Computed values

crystal, space group, case, measured, functional, result
TaNb2Al12 intermetallic, "Cm, #8", -, -, r²SCAN, density 4.572 g/cm³; mean distance to the nearest neighbour 2.672 Å; lattice constant a 5.358 Å; lattice constant b 17.94 Å; lattice constant c 5.306 Å; β of the conventional cell 100.4 °
tungsten molybdenum tantalum oxide WMo2TaO8, "P2/m, #10", [100]–[001] shear strain: +1.12%, -, PBEsol+DMFT, largest lasting moment of a d shell in the paramagnet 0.565 μB; largest instantaneous moment of a d shell 1.767 μB; mass enhancement of the quasiparticles 1.494
KBa2O6I, "Fm-3m, #225", -, -, BEEF-vdW, shear modulus (Hill average) 27.59 GPa; Young's modulus (Hill average) 73.04 GPa; elastic constant C11 152.5 GPa; elastic constant C12 27.31 GPa; elastic constant C44 14.77 GPa
C4H5ClN2O4, "P21/c, #14", pressure: 3 GPa, "C4H5ClN2O4 (P21/c): a = 5.276, b = 8.627 Å (294 K, diffraction, on the paper's own axes)", HSE06+D3, lattice constant a 4.986 Å; lattice constant b 8.332 Å; lattice constant c 14.57 Å; density 2.077 g/cm³; mean distance to the nearest neighbour 1.195 Å; shortest distance from Cl to its first shell of neighbours 1.424 Å
magnesium metasilicate post-perovskite, -, pressure: 3 GPa, MgSiO3 (Pbca) at ambient pressure: volume = 10.39 Å³/atom (diffraction), rigid-ion Morse (force field), volume 9 Å³/atom
LuFeNO, "P4/mmm, #123", AFM ↑↓↑↓, -, r²SCAN, net moment 0.0 μB/atom
yttrium monophosphide, "Cmcm, #63", -, YP (Fm-3m): volume = 22.57 Å³/atom (diffraction), HSE, volume 22 Å³/atom
Hf2Rh3 intermetallic, "I4/mmm, #139", -, -, PET-OMat-S (machine-learned potential), energy of formation -0.8 eV/atom
Ga5N2PAs2, "R3m, #160", "(0001) biaxial strain, ε∥ = -2.4%, ε⊥ = 0", -, r²SCAN, "density of states within about 0.2 eV of the Fermi level 0.054 states/eV per atom; energy relative to the unstrained cell 15.13 meV/atom; mean in-plane stress, positive in tension -6.026 GPa"
Na2SiS3, "Cmc21, #36", -, -, mBJ, hole mass (harmonic mean over directions) 1.758 m_e
MgTaRu2, P4/mmm, -, -, GGA-PBEsol, density of states within about 0.2 eV of the Fermi level 0.567 states/eV per atom; mean Fermi velocity 4.625 10⁵ m/s; shear modulus (Hill average) 94.24 GPa; Young's modulus (Hill average) 241.6 GPa; elastic constant C11 366.1 GPa; elastic constant C12 138.3 GPa
HfSi5N8, "I-4, #82", ε_biax = +1% in the (001) plane, -, GFN1-xTB (tight binding), volume 11 Å³/atom